{"formula": "CaNi4P3", "sg": "Pnma", "xc": "DFT-r2SCAN", "V/N [Å³ per atom]": 14.0}
{"formula": "MgSb2O6", "sg": "Pbcn", "xc": "DFT-HSE06", "V/N [Å³ per atom]": 11.3, "experiment": "MgSb2O6 (P42/mnm): volume = 10.97 Å³/atom (diffraction)"}
{"formula": "BaIn2Ge2", "sg": "P-3m1", "xc": "DFT-r2SCAN", "V/N [Å³ per atom]": 28.5}
{"formula": "CN", "sg": "P63/mmc", "xc": "DFT-r2SCAN", "V/N [Å³ per atom]": 11.7}
{"formula": "Ba3Fe2O6", "sg": "P21/c", "xc": "DFT-HSE06", "V/N [Å³ per atom]": 18.9}
{"formula": "Cs2LiSb", "sg": "Cmcm", "xc": "r²SCAN+rVV10", "V/N [Å³ per atom]": 42.6}
{"formula": "erniggliite (Tl2SnAs2S6)", "xc": "r²SCAN+rVV10", "V/N [Å³ per atom]": 25.2, "experiment": "volume = 25.17 Å³/atom (diffraction)"}
{"formula": "La4Ni3Sn4", "sg": "R3", "xc": "DFT-r2SCAN", "V/N [Å³ per atom]": 25.1}
{"formula": "YAG (Y3Al5O12)", "sg": "Ia-3d", "xc": "DFT-HSE06", "V/N [Å³ per atom]": 10.8, "experiment": "volume = 10.80 Å³/atom (293 K, diffraction)"}
{"formula": "langasite-type Ba3Ga3NbSi2O14", "xc": "DFT-r2SCAN", "V/N [Å³ per atom]": 14.3}
{"formula": "LiMgAlH6", "sg": "P63", "xc": "DFT-r2SCAN", "V/N [Å³ per atom]": 10.3}
{"formula": "scheelite CeNbO4", "xc": "DFT-r2SCAN", "V/N [Å³ per atom]": 13.8, "experiment": "CeNbO4 (C2/c): volume = 13.52 Å³/atom (diffraction)"}
{"formula": "Ga2GeSe", "sg": "I-42d", "xc": "DFT-PBEsol", "V/N [Å³ per atom]": 23.6}
{"formula": "ReNi", "sg": "P4/mmm", "xc": "DFT-r2SCAN", "V/N [Å³ per atom]": 12.6}
{"formula": "Al3Se", "sg": "R-3m", "xc": "r²SCAN+rVV10", "V/N [Å³ per atom]": 19.0}
{"formula": "V25O32", "sg": "C2", "xc": "DFT-r2SCAN", "V/N [Å³ per atom]": 10.2}